Formula & Space group & System & Method & Remark & Result & experiment \\
\hline
Th₂CeO₆ & No. 71 & uniaxially strained by +0.8% along [001] & r²SCAN & - & cell volume per atom 14 Å3/atom & - \\
ordered W₀.₇₅Mo₀.₂₅O₃ & No. 38 & - & HSE06@PBE & doubtful: the step to a band edge, which was taken from another method's bands, may not hold here & theoretical VBM–CBM gap 1.9 eV & - \\
AuCu3Sn4 & P2/m & +1.6% biaxial strain in the (001) plane, other dimensions held & PBE & - & average DOS within approximately ±0.2 eV of the Fermi level 0.363 states/eV per atom; ⟨σ_∥⟩ (tension positive) 2.410 GPa & - \\
ordered AlSb₀.₇₅As₀.₂₅ & No. 215 & - & PBE & without LO-TO splitting & highest-frequency Γ mode without LO–TO splitting 342 cm⁻¹ & - \\
TiNbGeSi3 & C222 & - & PBEsol & - & average DOS within approximately ±0.4 eV of the Fermi level 0.291 states/eV per atom & - \\
ordered Ge₀.₅Si₀.₅O₂ & No. 113 & uniaxially strained by +1% along [001] & rigid-ion Morse (force field) & - & cell volume per atom 9 Å3/atom & - \\
europium(II) hydride & No. 225 & - & r²SCAN & - & lowest Γ-point phonon frequency excluding acoustic modes (imaginary reported as negative) 734.5 cm⁻¹ & - \\
NbWCo₆ & No. 187 & (0001)-layered antiferromagnetic order & LDA & - & magnetization M 0.0 μB/atom & - \\
Ru₃Pt & No. 187 & -1.5% biaxial strain in (0001), no Poisson relaxation & PET-MAD-S 1.6 (machine-learned potential) & - & ΔE vs. the undeformed cell 13.06 meV atom⁻¹; ⟨σ_∥⟩ (tension positive) -10.43 GPa & - \\
NbRh & Pmma & +3% shear strain between [010] and [100] & SCAN & - & average DOS within approximately ±0.2 eV of the Fermi level 0.890 states/eV per atom; Fermi velocity averaged over the Fermi surface 4.259 10⁵ m/s & - \\
SnMo₂ReS₈ & No. 156 & - & LDA & - & average DOS within approximately ±0.4 eV of the Fermi level 0.285 states/eV per atom & - \\
BaNi₂GePb & No. 107 & - & PET-OMat-S (machine-learned potential) & without LO-TO splitting & highest-frequency Γ mode without LO–TO splitting 245 cm⁻¹ & - \\
ZrPtS2Se2 & - & sheet & GFN1-xTB (tight binding) & doubtful: this method may have relaxed the cell to another structure than the given one & electron effective mass m* 0.72 m_e & - \\
alpha-Al2O3 & R-3c & -2.4% biaxial strain in the (0001) plane & PBE & - & electron effective mass m* 0.39 m_e & - \\
NaSr₂SiI & No. 99 & +4.5% shear deformation between [100] and [001] & vdW-DF-C09 & - & ΔE vs. the undeformed cell 0.560 meV atom⁻¹; τ 0.092 GPa & - \\
ordered Ta₀.₅Nb₀.₅C & No. 6 & - & r2SCAN+rVV10 & - & average DOS within approximately ±0.4 eV of the Fermi level 0.418 states/eV per atom & - \\
TiAl₃N₄ & No. 221 & - & PBE & - & theoretical VBM–CBM gap 0.0 eV & - \\
Zn₂NBr & No. 62 & (100) plane strained biaxially by +2.4% & HSE06@PBE & - & theoretical minimum vertical band gap 2.846 eV & unstrained Zn2NBr (Pna21): band gap 3.28 eV \\
ScGa₂AlSe₆ & No. 146 & - & PBE & - & theoretical VBM–CBM gap 0.7 eV & - \\
wurtzite cadmium telluride & - & optimized starting from the Cmc2_1 phase & MACE-MPA-0 (machine-learned potential) & - & cell volume per atom 37 Å3/atom & CdTe (F-43m): volume 34.01 Å³/atom (diffraction) \\
TiCo₄Al₈ & No. 139 & - & PBE & - & average DOS within approximately ±0.4 eV of the Fermi level 0.722 states/eV per atom & - \\
CoAgAl₂ & No. 123 & (001) plane strained biaxially by -3.6% & PET-OMat-S (machine-learned potential) & - & ΔE vs. the undeformed cell 11.10 meV atom⁻¹; ⟨σ_∥⟩ (tension positive) -3.691 GPa & - \\
ordered MgS₀.₂Se₀.₄Te₀.₄ & No. 44 & - & PBEsol & - & cell volume per atom 28 Å3/atom & - \\
SnSi₅ & No. 156 & - & PBEsol & - & cell volume per atom 22 Å3/atom & - \\